First-principles data

[DFT (PBEsol)] vanadium aluminum carbide [R3m]: lowest optical phonon at the zone centre (negative if imaginary) = 187.0 cm⁻¹, resistivity from phonons at 300 K (in the basal plane) = 12.04 μΩ cm, resistivity from phonons at 300 K (along c) = 55.63 μΩ cm, electron-phonon coupling constant λ = 0.273, electrons' mean free path at 300 K = 8.078 nm; vs expt.: V2AlC (211 MAX phase, P63/mmc): resistivity 25 μΩ cm (300 K); V2AlC (P63/mmc): resistivity 25 μΩ cm (300 K)
[HSE06+D3(BJ)] AsCdSe3 [R-3]: volume = 24 Å³/atom
[DFT-LDA] Co5MnP [P4/mmm] (remark: doubtful: it includes the strain energy of another functional's geometry): formation energy = -0.2 eV/atom
[WC] AuNi3Sn2 [P6/mmm], lattice fixed to that of Ni3InSn2: net magnetic moment = 0.0 μB/atom
[DFT (PBEsol)] ordered In0.8Al0.2N [R3m]: bulk modulus = 145 GPa
[DFT (PBEsol)] AgBaCd2Zn [Fmm2]: volume = 25 Å³/atom
[r2SCAN meta-GGA] ordered Hf0.5Ti0.5Ru [Fm-3m] (remark: doubtful): mean Fermi velocity = 5.232 10⁵ m/s
[r2SCAN+SOC] AgAl2MgPt2Zr3 [Amm2]: computed band gap = 0.0 eV
[DFT (PBEsol)] MgYScPt2 [I-4m2], +1.5% biaxial strain in the (001) plane, other dimensions held: density of states within about 0.2 eV of the Fermi level = 0.721 states/eV per atom, energy relative to the unstrained cell = 5.810 meV/atom, mean in-plane stress, positive in tension = 2.915 GPa
[r2SCAN meta-GGA] FeGa2N3Zr6 [C2/m]: density of states within about 0.4 eV of the Fermi level = 0.382 states/eV per atom, spin polarisation near the Fermi level = 11.14 %, largest spin moment on one atom = 2.805 μB
[DFT (PBEsol)] AsSr2 [I4/mmm]: highest zone-centre vibration of the computed cell = 166.8 cm⁻¹
[PET-OMAD-S (machine-learned potential)] Ge2HfW2Zr [I4mm], lattice fixed to that of HfZrV2Ge2 (remark: without LO-TO splitting): highest zone-center phonon frequency = 281 cm-1
[HSE06 hybrid DFT] CaInAlF6 [P312]: computed band gap = 5.2 eV
[vdW-DF2] BaCdOPo [P63mc]: bulk modulus = 36 GPa
[SevenNet-0 (machine-learned potential)] La6As3P [Cm], +0.5% uniaxial strain along [100]: energy relative to the unstrained cell = 0.071 meV/atom, uniaxial stress, positive in tension = 0.141 GPa
[DFT (PBEsol)] CoH2Ti2 [I4/mmm]: density of states within about 0.2 eV of the Fermi level = 0.633 states/eV per atom, spin polarisation near the Fermi level = 29.18 %, shear modulus (Hill average) = 64.19 GPa, Young's modulus (Hill average) = 170.8 GPa, elastic constant C11 = 252.6 GPa, elastic constant C12 = 98.16 GPa
[MACE-MPA-0 (machine-learned potential)] B2HfO6Pb [R-3]: volume = 13 Å³/atom
[PET-OMat-S (machine-learned potential)] Cu2Mg3Si2Zn [P3m1]: elastic constant C44 = 23.64 GPa, Poisson's ratio (Hill average) = 0.327, longitudinal speed of sound in a polycrystal = 4.845 km/s, transverse speed of sound in a polycrystal = 2.456 km/s, elastic Debye temperature = 321.7 K
[DFT (PBEsol)] AgBSe2 [I-42d] (remark: doubtful): hole mass (harmonic mean over directions) = 0.327 m_e
[EAM (force field)] MoTa4Ti [C2/m], uniaxially strained by -1.5% along [100]: lowest optical phonon at the zone centre (negative if imaginary) = 78.48 cm⁻¹
[HSE06 hybrid DFT] AlMgPt2 [P4/mmm]: elastic constant C13 = 123.3 GPa, elastic constant C33 = 228.1 GPa, elastic constant C44 = 81.63 GPa, Poisson's ratio (Hill average) = 0.303, longitudinal speed of sound in a polycrystal = 4.541 km/s, transverse speed of sound in a polycrystal = 2.415 km/s
[N12] InPS2Se2 [C2] (remark: doubtful: it includes the strain energy of another functional's geometry): formation energy = -0.3 eV/atom
[HISS+SOC] AgHgLiSe3SiTe [P1]: computed smallest direct gap = 1.790 eV
[N12] hexagonal close-packed ruthenium, uniaxial strain ∥ [0001]: +3%, transverse dimensions constant (remark: without LO-TO splitting): highest zone-center phonon frequency = 210 cm-1
[WC] Ge5C [P21], +4.5% uniaxial strain along [010]: density of states within about 0.4 eV of the Fermi level = 0.213 states/eV per atom
[r2SCAN meta-GGA] LaPd2As2 [I4/mmm]: density of states within about 0.2 eV of the Fermi level = 0.306 states/eV per atom
[r2SCAN meta-GGA] AgAuGa4In2La2 [C2], under biaxial strain of +0.8% in the (001) plane (remark: without LO-TO splitting): highest zone-center phonon frequency = 218 cm-1
[DFT (PBEsol)] Nb4W [I4/m]: lattice constant a = 7.273 Å, lattice constant c = 3.227 Å, density = 10.81 g/cm³, mean distance to the nearest neighbour = 2.783 Å, shortest distance from Nb to its first shell of neighbours = 2.783 Å, longest distance from Nb to its first shell of neighbours = 3.299 Å
[r2SCAN meta-GGA] BaMg2O3 [Immm]: computed band gap = 3.7 eV
[Stillinger-Weber (force field)] zinc sulfide [P3m1], -1.5% (10-10) biaxial strain, out-of-plane dimension fixed (remark: without LO-TO splitting): highest zone-center phonon frequency = 487 cm-1; vs expt.: unstrained ZnS (F-43m): highest zone-centre phonon 278 cm⁻¹ (at 16 K, by Raman scattering)
[r2SCAN50+SOC] OS5Zn6 [Pm]: computed smallest direct gap = 4.836 eV
[HSE06 hybrid DFT] TiTaMo2 [F-43m] (remark: without LO-TO splitting): highest zone-center phonon frequency = 265 cm-1